Calculated properties

## 2H-tantalum disulfide (P63/mmc), ε_biax = -0.5% in the (0001) plane
r2SCAN+D3(BJ) results
a-axis lattice constant: 3.302 Å
unit-cell parameter c: 12.12 Å
D_calc: 7.114 g/cm³
mean nearest-neighbour distance: 2.461 Å
shortest center-to-vertex distance in the S coordination polyhedron: 2.461 Å
first-shell S bond distance (max.): 2.461 Å
experimental value: unstrained TaS2 (P63/mmc): a = 3.316, c = 12.07 Å; unstrained TaS2 (hexagonal, P63/mmc): density 6.86 g/cm³

## InGaAl2P2SbAs (Cm), ε_biax = -1% in the (010) plane
DFT (r2SCAN) results
a-axis lattice constant: 15.07 Å
unit-cell parameter b: 4.094 Å
unit-cell parameter c: 7.015 Å
D_calc: 4.304 g/cm³
mean nearest-neighbour distance: 2.457 Å
shortest center-to-vertex distance in the Ga coordination polyhedron: 2.444 Å